Simulation summary

At the AM05 level, alpha-titanium [P6$_{3}$/mmc] shows a calculated VBM–CBM gap of 0.0 eV. Experimentally, Ti (P63/mmc) has a band gap of 0 eV (a metal, no gap).